Computed values

zinc-blende CdTe (F-43m) (-2% biaxial strain in the (001) plane) was studied in SevenNet-0 (machine-learned potential), where its E_strain equals 2.804 meV per atom and its mean biaxial stress (tension positive) equals -0.617 GPa.
Within DFT (PBE), SnCSi2O8 (C2) (at 6 GPa) is found to have a longest Si–X distance (X = first-shell neighbor) of 1.660 Å and a ΔV/V of -11.87 %.
Pd3PtSiGe3 (Pm) (-2% biaxial strain in the (001) plane) was studied in DFT (PBE), where its longest Ge–X distance (X = first-shell neighbor) equals 2.900 Å and its lattice strain perpendicular to the (001) planes equals 2.228 %.
Within DFT (PBEsol), hcp magnesium (P63/mmc) (-2.4% biaxial strain in the (11-20) plane) (remark: without LO-TO splitting) is found to have an ω_max(Γ) of 272 1/cm. Measurements on unstrained Mg (hcp, P63/mmc) find a highest zone-centre phonon of 241 cm⁻¹ (290 K, Γ3+ mode, from force-constant fit to measured phonon data).
tungsten disilicide (Fm-3m) was studied in DFT (PBE), where its mean carrier speed at the Fermi energy equals 4.848 10⁵ m/s and its ΔE (vs. P6422 phase) equals 789.6 meV per atom.
Within DFT (PBE), HfSnO4 (Cmmm) (remark: doubtful; without LO-TO splitting) is found to have an ω_max(Γ) of 741 1/cm.
Within MACE-MPA-0 (machine-learned potential), KYAlTaO6 (P4mm) is found to have a lowest optical phonon frequency at Γ (imaginary shown as negative) of -50.20 1/cm.
Within DFT (PBE), ordered Hf0.5Ti0.5Se2 (P21/m) (remark: doubtful) is found to have a direction-averaged hole mass m_h (harmonic mean) of 0.289 m₀.
Within DFT (PBE), CdAl2O4 (I-4) (at 4 GPa) (remark: doubtful) is found to have a direction-averaged hole mass m_h (harmonic mean) of 8.632 m₀.
Within DFT-LDA, ordered Si0.5Ge0.5 (P-6m2) (+0.8% biaxial strain in the (10-10) plane) is found to have an atomic volume of 20.9 A^3/atom.
Within PBE+D3(BJ), ordered W0.25Mo0.75SSe (P3m1) (remark: doubtful: the gap is so narrow that the bands may be inverted) is found to have a direction-averaged hole mass m_h (harmonic mean) of 1.168 m₀.
Hf2FeO5 (Cmcm) was studied in r2SCAN meta-GGA, where its total magnetic moment per atom equals 0.50 μB per atom.
Within DFT-LDA, Cu2ZnSiSe4 (I-42m) is found to have an atomic volume of 20.1 A^3/atom.
Within rVV10, ordered Sn0.5Ge0.5S (Pmn21) is found to have a B_0 of 31 GPa.
A sheet of GeSnSe4 (+1.6% biaxial strain in its plane) was studied in DFT (PBE), where its average nearest-neighbor distance equals 2.645 Å, its thickness d from the bottommost to the topmost atom equals 3.103 Å, its shortest Sn–neighbor distance in the first coordination shell equals 2.738 Å and its longest Sn–X distance (X = first-shell neighbor) equals 2.748 Å.
Within HSEsol, beta-tin nitride (P63/m) is found to have a theoretical E_g^dir of 1.307 eV. Experimentally, Sn3N4 (γ, spinel, Fd-3m) has a band gap of 1.55 eV.
Within DFT (PBE), SnNi2Sc2 (P4/mbm) (-1.5% uniaxial strain along [001]) is found to have an electronic density of states near the Fermi level (within about 0.2 eV) of 0.689 states/eV per atom, an E_strain of 0.956 meV per atom and a uniaxial stress (tension positive) of -1.048 GPa.
Zn2VSc (P4/mmm) (spins alternating (001) planes) was studied in DFT-LDA, where its total magnetic moment per atom equals 0.00 μB per atom.
ordered In0.5Al0.5GaS3 (Cm) was studied in HSE06@PBE, where its theoretical band gap E_g equals 2.52 eV.
Nb2TaLi3O9 (Cm) was studied in DFT (PBEsol), where its formation energy per atom equals -2.62 eV atom⁻¹.
Within PBE+U, MgY2VO6 (P21/c) is found to have an atomic volume of 11.5 A^3/atom.
MnTiLa2O6 (Fm-3m) was studied in MS2, where its total magnetic moment per atom equals 0.10 μB per atom.
Within MACE-MPA-0 (machine-learned potential), TiPt2IrSi4 (Pm) is found to have a B_0 of 162 GPa.
Within DFT-LDA, ordered Ta0.2Nb0.8N (Amm2) (-0.8% biaxial strain in the (001) plane) is found to have an electronic density of states near the Fermi level (within about 0.2 eV) of 0.116 states/eV per atom.
Li2MnF6 (P42/mnm) (-1.6% biaxial strain in the (001) plane) was studied in MACE-MPA-0 (machine-learned potential), where its atomic volume equals 10.7 A^3/atom. In the lab, unstrained Li2MnF6 (P-3m1) shows a volume of 10.44 Å³/atom (diffraction).
fluorite calcium fluoride was studied in PW91, where its direction-averaged hole mass m_h (harmonic mean) equals 2.038 m₀.
CrNb2HfC4 (R3m) was studied in optB88-vdW, where its electronic density of states near the Fermi level (within about 0.2 eV) equals 0.402 states/eV per atom, its near-E_F spin polarization equals 15.50 % and its maximum atom-resolved spin moment equals 1.981 μ_B.
Within DFT (PBEsol), Pb2ScAsS6 (Fm-3m) is found to have an atomic volume of 21.9 A^3/atom.
Within HSE06@PBE, PbSnSSe (Pm) is found to have a theoretical E_g^dir of 1.352 eV.
Within DFT (PBEsol), CuInO (C2/c) is found to have a formation energy per atom of -0.46 eV atom⁻¹.
Within DFT (PBE), bismuth monotelluride (R-3m) (-0.5% biaxial strain in the (0001) plane) is found to have an electronic density of states near the Fermi level (within about 0.2 eV) of 0.693 states/eV per atom, an E_strain of 0.456 meV per atom and a mean biaxial stress (tension positive) of -0.333 GPa.
NbRuSr2O6 (P4/mmm) was studied in DFT (PBE) (remark: doubtful), where its total magnetic moment per atom equals 0.11 μB per atom.